Q: What does SCAN give for a (10-10) film of CdTe (about 12 Å thick)?
A: The E_vac − E_VBM is 5.5 eV.

Q: What does LDA give for a 2D slab of 1T-Sc2CCl2 (P-3m1) (layer count 3)?
A: The E_vac − E_VBM is 6.1 eV.

Task: estimate the r²SCAN+D3(BJ) result for a 2D slab of rhombohedral MoSTe (R3m) (1L nanosheet) (remark: doubtful).
Answer: E_vac − E_VBM 6.0 eV

Task: estimate the PBE+D3(BJ) result for a 2D slab of monoclinic MoW2S3Se3 (Cm) (1L nanosheet) (remark: doubtful).
Answer: E_vac − E_VBM 5.3 eV

Q: What does PBE+D2 give for a 2D slab of GeSb2SeTe3 (remark: doubtful)?
A: The E_vac − E_VBM is 4.4 eV.

Q: What does HSE06 give for a (010)-oriented monoclinic SnGeSb2Te5 surface (Cm) (12.4 Å slab)?
A: The E_vac − E_VBM is 4.8 eV.

Q: What does HSEsol give for a (10-10)-oriented wurtzite ZnO surface (P63mc) (11.2 Å slab)?
A: The E_vac − E_VBM is 7.0 eV.
Experiment gives it an ionisation energy of 8 eV ((10-10) face).

Task: estimate the HSE06 result for a (010)-oriented orthorhombic GaIn2AsSb2 surface (Imm2) (6.7 Å slab).
Answer: E_vac − E_VBM 5.0 eV

Q: What does optB88-vdW give for a (100)-oriented tetragonal GaIn2As3 surface (I-4m2) (4.2 Å slab)?
A: The E_vac − E_VBM is 5.1 eV.

Q: What does HSE06 give for a 2D slab of InSe?
A: The E_vac − E_VBM is 6.3 eV.

Q: What does PBE0@PBE give for a (11-20)-oriented rhombohedral ordered Ga0.5Al0.5N surface (R3m) (6.3 Å slab)?
A: The E_vac − E_VBM is 7.1 eV.

Task: estimate the r²SCAN+D3(BJ) result for a 2D slab of rhombohedral ordered In0.5Ga0.5Se (R3m) (layer count 4) (remark: doubtful).
Answer: E_vac − E_VBM 5.0 eV

Task: estimate the PBE result for a (110)-oriented chalcopyrite InCuTe2 surface (6.7 Å slab).
Answer: E_vac − E_VBM 4.8 eV

Q: What does RPBE give for a (100)-oriented orthorhombic ordered LiBiSe1.5S0.5 surface (Imm2) (5.6 Å slab)?
A: The E_vac − E_VBM is 4.7 eV.

Task: estimate the PBE result for a (001)-oriented cubic ordered InP0.5As0.5 surface (P213) (7.4 Å slab) (remark: doubtful: the cells may differ in a second way, such as a distortion that only some of them made, so their differences needn't come from the stated change).
Answer: E_vac − E_VBM 5.3 eV

Task: estimate the HSE06 result for the (10-10) surface of ScAlN2 (R-3m) (4.4 Å film).
Answer: E_vac − E_VBM 3.9 eV

Q: What does HSEsol give for a 2D slab of monoclinic NiPO3 (C2/m) (1L nanosheet) (remark: not the ground state; doubtful: the step to a band edge, which was taken from another method's bands, may not hold here)?
A: The E_vac − E_VBM is 8.5 eV.

Q: What does HSE06@PBE give for a 2D slab of hexagonal GaS (layer count 3)?
A: The E_vac − E_VBM is 6.3 eV.
As measured, GaS (P63/mmc) has an ionisation energy of 6.5 eV.

Task: estimate the PBEsol result for a (001)-oriented orthorhombic GaCl2 surface (Pnna) (4.7 Å slab).
Answer: E_vac − E_VBM 6.9 eV

Task: estimate the PW91 result for a (001)-oriented orthorhombic ZnMg2O3 surface (Immm) (13.6 Å slab).
Answer: E_vac − E_VBM 4.1 eV

Task: estimate the LDA result for a (110)-oriented zinc-blende AlP surface (5.8 Å slab).
Answer: E_vac − E_VBM 5.6 eV

Task: estimate the PBEsol+D3(BJ) result for a 2D slab of 2H β-GaSe (layer count 4).
Answer: E_vac − E_VBM 5.2 eV
When GaSe (phase not stated) is measured, the ionisation energy is 5.4 eV.

Task: estimate the BLYP+D3(BJ) result for the (100) surface of Zn2CdO3 (Cmc21) (10.2 Å film).
Answer: E_vac − E_VBM 5.9 eV

Q: What does PBEsol give for a (100)-oriented orthorhombic ordered InP0.4Sb0.6 surface (Imm2) (6.6 Å slab)?
A: The E_vac − E_VBM is 4.8 eV.

Q: What does HSE06@PBE give for the (001) surface of HfSiO4 (P21/c) (5.0 Å film)?
A: The E_vac − E_VBM is 7.4 eV.

Q: What does PBE give for a (010)-oriented monoclinic SrLiSbS3 surface (P21/c) (12.4 Å slab)?
A: The E_vac − E_VBM is 4.8 eV.

Q: What does PBE give for a (11-20)-oriented trigonal AlGa2P2As surface (P3m1) (3.9 Å slab)?
A: The E_vac − E_VBM is 5.6 eV.

Task: estimate the PBE0@PBE result for a (001)-oriented monoclinic TaAlO4 surface (C2/m) (6.2 Å slab).
Answer: E_vac − E_VBM 8.5 eV

Task: estimate the PBE result for a (11-20)-oriented trigonal ordered Cd0.5Hg0.5S0.5Se0.5 surface (P3m1) (8.4 Å slab).
Answer: E_vac − E_VBM 5.7 eV

Q: What does r2SCAN give for the (100) surface of SnSi2 (I-4m2) (6.1 Å film, hydrogen-capped)?
A: The E_vac − E_VBM is 4.7 eV.

Q: What does PBE give for a (11-20)-oriented trigonal ordered In0.5Al0.5P surface (P3m1) (4.0 Å slab)?
A: The E_vac − E_VBM is 5.8 eV.

Q: What does PBEsol give for a (11-20)-oriented trigonal In2NP surface (P3m1) (3.8 Å slab)?
A: The E_vac − E_VBM is 5.4 eV.